DFT results

formula, space group, system, experiment, theory, remark, result
SnGeCSi5, P222, -, -, DFT (PBEsol), -, volume 18.9 Å^3/atom
B2 LuZn, -, -0.8% equibiaxial strain in (001), -, r2SCAN meta-GGA, -, calculated band gap E_g 0.00 eV
BiCa2K2Sb, P4mm, -, -, PET-OMAD-S (machine-learned potential), -, polycrystalline shear modulus in the Voigt-Reuss-Hill approximation 10.12 GPa; isotropic Young's modulus in the Voigt–Reuss–Hill (VRH) scheme 25.56 GPa; second-order elastic constant C11 39.92 GPa; second-order elastic constant C12 2.60 GPa; second-order elastic constant C13 11.61 GPa; second-order elastic constant C33 30.40 GPa
PbTl2MoWO8, R3m, -, -, BLYP, -, harmonic mean of the directional hole effective masses 1.404 mₑ
SZn, P6_3mc, -, SZn (hexagonal (C6v)): electron mass = 0.28 m_e (single crystal), DFT (PBEsol), -, CBM effective mass 0.17 mₑ
NbAs2, C2/m, -, "volume = 18.01 Å³/atom (295 K, diffraction)", r2SCAN meta-GGA, -, volume 18.2 Å^3/atom
S2Y, P4_2/mnm, -, -, MACE-MPA-0 (machine-learned potential), -, formation energy per atom -1.31 eV atom⁻¹
Bi2SSe2, C2/m, -, -, PET-MAD-S 1.6 (machine-learned potential), -, formation energy per atom -0.40 eV atom⁻¹
CoNb4NiW2, R-3m, -1% equibiaxial strain in (0001), -, PBEsol+DMFT, "doubtful: differences from other cells or methods may come from unequal k-meshes, smearings or other settings", largest long-lived d-shell local moment in the paramagnetic state 0.648 μ_B; mass enhancement factor 1.482
Bi2MnO9Sr3, P-3m1, -, -, HLE17, -, magnetization M 0.22 Bohr magnetons per atom
CoRuSi2Zr2, C2/m, -, -, vdW-DF3-opt1, -, density of states within about 0.2 eV of the Fermi energy 0.574 states/eV per atom
Cu12FeIn3, P4/mmm, -, -, r2SCAN meta-GGA, -, density of states within about 0.4 eV of the Fermi energy 0.393 states/eV per atom; spin polarization ratio near the Fermi energy -31.99 %; highest spin magnetic moment among all atomic sites 3.031 μ_B
TaNbW2C3, R3m, -, -, DFT (PBEsol), -, density of states within about 0.2 eV of the Fermi energy 0.428 states/eV per atom
FeMo2Pt9, P4/mmm, with the lattice vectors of Cr2FePt9, -, r2SCAN meta-GGA, -, transverse wave speed c_T in a polycrystalline solid 2.306 km s⁻¹; Debye characteristic temperature from elastic data 314.6 K
CdHg2STe2, I-4m2, -, -, r2SCAN meta-GGA, -, volume 32.1 Å^3/atom
IrPt3Si4Zr2, P-4m2, -, -, HSE06 hybrid DFT, -, density of states within about 0.2 eV of the Fermi energy 0.126 states/eV per atom
MnSn2TiY, I-4m2, -, -, r2SCAN meta-GGA, doubtful, density of states within about 0.2 eV of the Fermi energy 0.647 states/eV per atom; spin polarization ratio near the Fermi energy -11.66 %; highest spin magnetic moment among all atomic sites 3.706 μ_B
Se8TaW3, Imm2, +0.5% uniaxial deformation along [100], -, rev-vdW-DF2, -, density of states within about 0.4 eV of the Fermi energy 0.306 states/eV per atom; strain energy per atom 0.231 meV atom⁻¹; applied uniaxial stress (σ > 0 for tension) 0.833 GPa
MnNi3Pt2, Pmmm, -, -, PBEsol+DMFT, -, calculated band gap E_g 0.00 eV
BInPSb, P3m1, -, -, DFT-LDA, -, calculated band gap E_g 0.19 eV
Al2Co3W3, R32, -, -, MACE-MPA-0 (machine-learned potential), -, volume 13.5 Å^3/atom
Ca2Al2O5, Immm, -, -, r2SCAN meta-GGA, -, CBM effective mass 0.51 mₑ
KMnBiCl6, P312, no spin, -, r2SCAN meta-GGA, doubtful, cell length c 6.651 Å
Ir2Mg2ScTiZn2, P-4m2, -, -, DFT (PBEsol), -, second-order elastic constant C33 153.8 GPa; second-order elastic constant C44 79.53 GPa; Poisson's ratio ν_H in the Hill approximation 0.334; longitudinal wave velocity of the polycrystalline aggregate 4.676 km s⁻¹; transverse wave speed c_T in a polycrystalline solid 2.336 km s⁻¹; Debye characteristic temperature from elastic data 312.5 K
Cd3Se2SnTe2, R3m, with the lattice vectors of Pb3SnSe2Te2, -, r2SCAN meta-GGA, -, nearest-neighbor distance averaged over all atoms 2.804 Å; ⟨d⟩ from the Cd site to its 6 NNs 3.208 Å
AgAu2Sn4, R-3m, -, -, PET-MAD-S 1.6 (machine-learned potential), -, lowest zone-center optical phonon frequency (negative if imaginary) 32.58 cm-1
C4H10Se, P1, +1% equibiaxial strain in (010), -, HSE06+D3, -, calculated minimum direct energy gap 4.830 eV; harmonic mean of the directional hole effective masses 3.928 mₑ; strain energy per atom 0.053 meV atom⁻¹; average in-plane stress (tensile positive) 0.003 GPa
BBaBiS4, C2/m, -, band gap = 2.34 eV (experimental value quoted from Geng et al.), r2SCAN meta-GGA, -, calculated minimum direct energy gap 2.461 eV
Au2BrClI4, Pm, -, -, BEEF-vdW, -, volume 40.8 Å^3/atom
IrO6RbSb, P312, sheared by +1.8% between the [11-20] and [0001] axes, -, DFT (PBEsol), -, magnetization M 0.17 Bohr magnetons per atom
ordered Os2Si1.5Ge1.5, C222, -, -, DFT (PBEsol), -, formation energy per atom -0.27 eV atom⁻¹
Al2GaRh6Zn3, Cmmm, -, -, GAM, doubtful: it includes the strain energy of another functional's geometry, formation energy per atom -0.80 eV atom⁻¹